{"compound": "W3MoAl2C2", "space_group": "P3m1, no. 156", "system": "in the Nb3MoAl2C2 lattice", "method": "HSE03", "computed band gap [eV]": 0.00}
{"compound": "Lu2AlSn3O6", "space_group": "C2/m, no. 12", "system": "in the Lu2ScSn3O6 lattice", "method": "DFT-HSE06", "computed band gap [eV]": 0.00}
{"compound": "Ti4BN3", "space_group": "Pm-3m, no. 221", "system": "in the Hf4BN3 lattice", "method": "DFT (LDA)", "computed band gap [eV]": 0.00}
{"compound": "ordered Mg0.875Cd0.125O", "space_group": "R-3m, no. 166", "method": "DFT-HSE06", "computed band gap [eV]": 4.10}
{"compound": "Ti3Mo2Pt", "space_group": "P4/mmm", "system": "at 2 GPa", "method": "DFT-HSE06", "computed band gap [eV]": 0.00}
{"compound": "In2Al2PAs3", "space_group": "Fmm2, no. 42", "method": "DFT-HSE06", "computed band gap [eV]": 1.68}
{"compound": "Al4P2AsSb", "space_group": "Pmm2", "method": "PBE0-1/3", "computed band gap [eV]": 2.23}
{"compound": "BaCaAlAu2", "space_group": "I-4m2, no. 119", "system": "in the BaCaMgAu2 lattice", "method": "DFT-r2SCAN", "computed band gap [eV]": 0.00}
{"compound": "C2HgN2", "space_group": "I-42d, no. 122", "system": "at 1.5 GPa", "method": "optPBE-vdW", "computed band gap [eV]": 4.66}
{"compound": "Sb2Se2Te", "space_group": "R3m, no. 160", "method": "HSE06+D3(BJ)", "computed band gap [eV]": 0.44}
{"compound": "ZrS2", "space_group": "R-3m, no. 166", "experimental value": "ZrS2 (P-3m1): band gap 1.68 eV (n-type)", "method": "evGW@r²SCAN", "computed band gap [eV]": 2.08}
{"compound": "ordered Sc0.5In0.5N", "space_group": "P3m1, no. 156", "method": "MN15-L", "computed band gap [eV]": 1.50}
{"compound": "MgAgInSn", "space_group": "P3m1, no. 156", "method": "DFT-HSE06", "computed band gap [eV]": 0.00}
{"compound": "Mg4InGaAs2N8", "space_group": "Pm", "system": "on the lattice of Mg4InGaSb2N8", "method": "DFT-HSE06", "computed band gap [eV]": 2.65}
{"compound": "Hg2Zn3S4Se", "space_group": "Imm2, no. 44", "system": "in the Cd2Zn3S4Se lattice", "method": "DD-RSH-CAM", "computed band gap [eV]": 1.84}
{"compound": "MgGeP2O8", "space_group": "C2/m, no. 12", "method": "DD-RSH-CAM", "computed band gap [eV]": 8.07}
{"compound": "Ag2ZnSnS4", "space_group": "I-4, no. 82", "system": "at 8 GPa", "method": "DFT-HSE06", "computed band gap [eV]": 1.82}
{"compound": "W2InGaO8", "space_group": "Imm2, no. 44", "method": "DFT-HSE06", "remark": "doubtful: the run may have ended in a false, metastable or unconverged electronic or spin state", "computed band gap [eV]": 0.00}
{"compound": "RhNiAl2", "space_group": "Cm, no. 8", "method": "optB88-vdW", "computed band gap [eV]": 0.00}
{"compound": "A15 Nb3Ge", "system": "ε = +3% along [001], all other strain components zero", "experimental value": "unstrained Nb3Ge (Pm-3n): band gap 0 eV (a metal, no gap)", "method": "WC", "computed band gap [eV]": 0.00}
{"compound": "Ta3VRh4", "space_group": "I4/mmm, no. 139", "method": "MS1", "computed band gap [eV]": 0.00}
{"compound": "MgIn2Se4", "space_group": "I-42m, no. 121", "system": "biaxial ε∥ = -0.8%, (110) plane", "method": "DFT-HSE06", "computed band gap [eV]": 1.96}
{"compound": "Cs2BaCaZnSe4", "space_group": "Cm, no. 8", "system": "(010) biaxial strain, ε∥ = +3%, ε⊥ = 0", "method": "DFT-HSE06", "computed band gap [eV]": 2.52}
{"compound": "Li2TeBr4I2", "space_group": "I4/m", "method": "DFT-HSE06", "computed band gap [eV]": 1.05}
{"compound": "α-GeSe", "space_group": "Pnma, no. 62", "system": "uniaxial strain ε = -1% along [010]", "experimental value": "unstrained GeSe (orthorhombic, Pnma): band gap 1.16 eV", "method": "DFT-HSE06", "computed band gap [eV]": 1.37}
{"compound": "HgZn4SSe4", "space_group": "R3m, no. 160", "system": "(10-10) biaxial strain, ε∥ = +1%, ε⊥ = 0", "method": "WC", "computed band gap [eV]": 0.20}
{"compound": "Pb4GeSn3", "space_group": "Cmm2", "system": "+2.4% uniaxial strain along [001]", "method": "mBEEF", "computed band gap [eV]": 0.00}
{"compound": "Li2Tl2STeSe2", "space_group": "P1, no. 1", "method": "DFT-PBEsol", "computed band gap [eV]": 0.74}
{"compound": "K3H2F", "space_group": "P-3m1, no. 164", "method": "DFT-HSE06", "computed band gap [eV]": 4.67}
{"compound": "ZnHOF", "space_group": "R3m, no. 160", "system": "initial space group R3m", "experimental value": "ZnHOF (Pna21): optical gap 3.25 eV (298 K, indirect transition assumed in Tauc analysis, UV-Vis Tauc plot)", "method": "DFT-HSE06", "computed band gap [eV]": 5.15}
{"compound": "Ga7P3As2Sb2", "space_group": "R3m, no. 160", "system": "shear strain of +3.6% between the [11-20] and [0001] directions", "method": "mBEEF", "computed band gap [eV]": 0.00}
{"compound": "RaPbSO6", "space_group": "P312, no. 149", "method": "HISS+SOC", "computed band gap [eV]": 3.99}